r2SCAN predicts that Ga2Ir (No. 63) has a formation energy from the elements of -0.5 eV per atom.

r2SCAN+U predicts that MnMgBi2O6 (No. 14) has a minimum manganese–oxygen bond distance d_min of 1.91 Å, a minimum magnesium–oxygen bond distance d_min of 2.07 Å and a minimum bismuth–oxygen bond distance d_min of 2.32 Å.

r2SCAN gives Pd4MgLa (No. 216) an optical dielectric constant (real part, 633 nm) of 2.2 and an imaginary part of the dielectric function at 633 nm of 21.

r2SCAN+U predicts that RuNi2Na3O6 (No. 12) has a Pugh ratio (K/G) of 1.67, a longitudinal sound velocity v_L of 6.60 km s⁻¹, a transverse sound velocity of 3.81 km s⁻¹, an average sound velocity of 4.23 km s⁻¹, a Θ_D of 575 K and a glass limit of κ_lat of 1.6 W/(m K).

r2SCAN+rVV10 gives ordered AgIn0.5Ga0.5Se2 (No. 82) an avg. Bader charge (Ag) of 0.33 e, an avg. Bader charge (In) of 1.15 e, an avg. Bader charge (Ga) of 1.09 e and an avg. Bader charge (Se) of -0.72 e.

r2SCAN gives HoSO5H (No. 14) a hole eff. mass (10° from a) of 6.0 m_0, a hole effective mass along the b axis of 7.0 m_0 and a hole effective mass at 10° from the normal to the ab plane of 13 m_0.

r2SCAN predicts that Pt3Zn2O8 (No. 12) has a hole effective mass at 5° from the c axis of 1.0 m_0, a hole effective mass along the b axis of 2.5 m_0 and a hole effective mass at 5° from the normal to the bc plane of 2.8 m_0.

r2SCAN+rVV10 gives Rh2Ba2Sb (No. 15) a 400–700 nm absorption cross section per volume of a sphere in water in the small-particle limit of 17 μm²/μm³ and a 700–1350 nm absorption cross section per volume of a sphere in water in the small-particle limit of 4.7 μm²/μm³.

r2SCAN gives AgRu2Sc3 (No. 123) a Sc 3d partial density of states at the Fermi level per eV per Sc atom of 0.46, a Ru 4d partial density of states at the Fermi level per eV per Ru atom of 0.25 and an Ag 4d partial density of states at the Fermi level per eV per Ag atom of 0.060.

r2SCAN gives Ni5Zn2AlB2 (P4/mbm) an imaginary part of the interband dielectric function at 3 eV of 7.3 and an imaginary part of the interband dielectric function at 5 eV of 8.3.

r2SCAN gives Ga4Al2O9 (P-3c1) a Pugh ratio (K/G) of 2.03, a longitudinal sound velocity v_L of 8.39 km s⁻¹, a transverse sound velocity of 4.57 km s⁻¹, an average sound velocity of 5.10 km s⁻¹, a Θ_D of 723 K and a glass limit of κ_lat of 2.2 W/(m K).

r2SCAN predicts that Zn2Pd5MgY2 (No. 127) has an Y 4d partial density of states at the Fermi level per eV per Y atom of 0.76, a Pd 4d partial density of states at the Fermi level per eV per Pd atom of 0.19 and a Zn 3d partial density of states at the Fermi level per eV per Zn atom of 0.011.

r2SCAN gives Cu6Rh2Ni (No. 2) a modulus of elasticity in shear of 66.4 GPa, a Young's modulus of 178 GPa, a Poisson's coefficient ν of 0.34, a theoretical density of 9.97 g/cm3, a modulus of hydrostatic compression of 189 GPa and an A_U of 1.9.

r2SCAN+SOC gives WLaO4Br (No. 12) a valence-band spin splitting of 0.00 meV, a valence-band spin-splitting coefficient α of 0.00 eV Å, a conduction-band spin splitting of 0.00 meV and a spin-splitting coefficient α for conduction electrons of 0.00 eV Å.

HSE06 gives WMnCa2O6 (No. 146) a largest unsigned sphere-projected magnetic moment among manganese sites of 4.15 μB. Measurements on WMnCa2O6 (P21/c) find an ordered moment of 4.91 μB (for Mn, 1.9 K, neutron powder diffraction).

HSE06 gives C5H7CdCl2NO2 (No. 19) a calculated smallest direct gap of 4.59 eV and a calculated SOC-corrected band gap of 4.59 eV.

r2SCAN gives Rh2Co (No. 8) a ρλ figure of merit along the worst transport axis of 9.84 ×10⁻¹⁶ Ω m² and a spin polarization P of the electric current of -1 %.

r2SCAN gives Ho2Pd2In (P4/mbm) an optical dielectric constant (real part, 633 nm) of -2.4 and an imaginary part of the dielectric function at 633 nm of 14.

r2SCAN+rVV10 gives C3HO6Tb (No. 62) a cell volume per atom of 11 Å3/atom. Measurements on it find a volume of 11.16 Å³/atom (296 K, diffraction).

r2SCAN predicts that ZnNi3Ca2As4 (No. 115) has a single-crystal elastic constant C11 of 143 GPa, a single-crystal elastic constant C12 of 66.9 GPa, a single-crystal elastic constant C13 of 75.8 GPa, a single-crystal elastic constant C33 of 162 GPa, a single-crystal elastic constant C44 of 43.7 GPa and a single-crystal elastic constant C66 of 28.8 GPa.

r2SCAN gives FeTi2 (No. 63) a single-crystal elastic constant C44 of 87.4 GPa, a single-crystal elastic constant C55 of 54.8 GPa and a single-crystal elastic constant C66 of 76.3 GPa.

r2SCAN+U predicts that Eu3Mn2CmO8 (No. 38) has a calculated SOC-corrected band gap of 0.00 eV.

r2SCAN gives Fe2PtCu (I4/mmm) an optical dielectric constant (real part, 633 nm) of -9.2 and an imaginary part of the dielectric function at 633 nm of 21.

r2SCAN gives Ag6MgSb (No. 123) a Sb NQCC (absolute value) of 177 MHz and a Sb NQR frequency ν_NQR (highest line) of 53.0 MHz.

r2SCAN+SOC predicts that ScBi3S6 (No. 11) has a valence-band spin splitting of 0.00 meV, a valence-band spin-splitting coefficient α of 0.00 eV Å, a conduction-band spin splitting of 0.00 meV and a spin-splitting coefficient α for conduction electrons of 0.00 eV Å.

r2SCAN+rVV10 predicts that Rb2CdZnP2 (P-6m2) has a V_zz at the Rb nucleus of -4.96 ×10²¹ V/m², a quadrupole asymmetry parameter for rubidium of 0.00, a Rb NQCC (absolute value) of 16.0 MHz, a Rb NQR frequency ν_NQR (highest line) of 8.01 MHz, a V_zz at the Cd nucleus of 29.9 ×10²¹ V/m² and a quadrupole asymmetry parameter for cadmium of 0.00.

r2SCAN gives Nb2CoZn3 (P63/mmc) a single-crystal elastic constant C11 of 288 GPa, a single-crystal elastic constant C12 of 107 GPa, a single-crystal elastic constant C13 of 99.7 GPa, a single-crystal elastic constant C33 of 280 GPa and a single-crystal elastic constant C44 of 95.0 GPa.

r2SCAN gives AlWV6 (No. 200) a 400–700 nm absorption cross section per volume of a sphere in water in the small-particle limit of 12 μm²/μm³ and a 700–1350 nm absorption cross section per volume of a sphere in water in the small-particle limit of 3.1 μm²/μm³.

r2SCAN+rVV10 shifted to the HSE06 gap gives LaSrAsS (No. 160) a calculated absorption onset relative to the band gap of 0.33 eV, an E_onset (direct absorption, α = 10/μm) of 1.95 eV, a coefficient of direct absorption for 589 nm light of 14 per μm and an ideal PCE at 0.5 μm absorber thickness (direct transitions only) of 22.5 %.

r2SCAN predicts that Pt6IrFe (No. 139) has a cell volume per atom of 15 Å3/atom.

r2SCAN+rVV10 predicts that C8H5F3O2 (P21/c) has an average Bader volume of C of 9.0 Å3, an average Bader volume of H of 5.2 Å3, an average Bader volume of O of 15.2 Å3 and an average Bader volume of F of 14.7 Å3.

r2SCAN gives SrPt2Ge2 (P4/nmm) a 400–700 nm absorption cross section per volume of a sphere in water in the small-particle limit of 30 μm²/μm³ and a 700–1350 nm absorption cross section per volume of a sphere in water in the small-particle limit of 4.5 μm²/μm³.